{"formula": "Sr2ScTaO6", "sg": "R-3, No. 148", "xc": "GGA-PBEsol", "remark": "without LO-TO splitting", "ω_max(Γ) [1/cm]": 828}
{"formula": "CdGeNAs", "sg": "P3m1", "xc": "GGA-PBE", "atomic volume [A^3/atom]": 20.1}
{"formula": "T′-Pr2CuO4", "sg": "I4/mmm", "case": "-1% biaxial strain in the (001) plane", "xc": "MACE-MPA-0 (machine-learned potential)", "atomic volume [A^3/atom]": 14.1, "experiment": "unstrained Pr2CuO4 (I4/mmm): volume 13.69 Å³/atom (diffraction)"}
{"formula": "Ge2SiN4", "sg": "I-42d, No. 122", "case": "-2.25% biaxial strain in the (100) plane, other dimensions held", "xc": "GGA-PBEsol", "computed bandgap energy [eV]": 2.97}
{"formula": "Pb2HfZrO6", "sg": "P4/mmm", "xc": "SevenNet-0 (machine-learned potential)", "remark": "without LO-TO splitting", "ω_max(Γ) [1/cm]": 737}
{"formula": "InAl3N4", "sg": "P3m1, No. 156", "xc": "LDA", "electron band mass [m0]": 0.27}
{"formula": "ZrSSe", "sg": "I2_12_12_1, No. 24", "xc": "MACE-MPA-0 (machine-learned potential)", "E_f [eV per atom]": -1.13}
{"formula": "Li2NbAsO6", "sg": "R3, No. 146", "xc": "GW (G₀W₀@PBE)", "computed minimum direct band gap [eV]": 4.836}
{"formula": "AlB3N3P", "sg": "Pmm2", "xc": "MACE-MPA-0+D3(BJ) (machine-learned potential)", "remark": "without LO-TO splitting", "ω_max(Γ) [1/cm]": 1113}
{"formula": "KIn2CAs", "sg": "P4mm, No. 99", "xc": "WC", "remark": "doubtful", "electronic density of states near the Fermi level (within about 0.2 eV) [states/eV per atom]": 0.194}
{"formula": "Al2PAs", "sg": "R3m, No. 160", "case": "on the lattice of Ga2PAs", "xc": "GGA-PBE", "compression modulus [GPa]": 73}
{"formula": "GeSi3", "sg": "P3m1", "xc": "GFN1-xTB (tight binding)", "compression modulus [GPa]": 81}
{"formula": "AuTe2I", "sg": "Pmma", "case": "-3% biaxial strain in the (001) plane, other dimensions held", "xc": "GGA-PBE", "remark": "doubtful", "electronic density of states near the Fermi level (within about 0.2 eV) [states/eV per atom]": 0.143}
{"formula": "Fe5Co4Ni", "sg": "P4/mmm, No. 123", "xc": "GGA-PBEsol", "atomic volume [A^3/atom]": 11.0}
{"formula": "layered hexagonal AlN", "xc": "GGA-PBE", "remark": "without LO-TO splitting", "ω_max(Γ) [1/cm]": 677, "experiment": "AlN (F-43m): highest zone-centre phonon 646 cm⁻¹ (film, infrared spectroscopic ellipsometry)"}
{"formula": "Co4Ag", "sg": "C2, No. 5", "xc": "GGA-PBEsol", "electronic density of states near the Fermi level (within about 0.2 eV) [states/eV per atom]": 1.022, "spin polarization ratio near the Fermi energy [%]": -68.49, "highest spin moment of any atom [μB]": 1.683}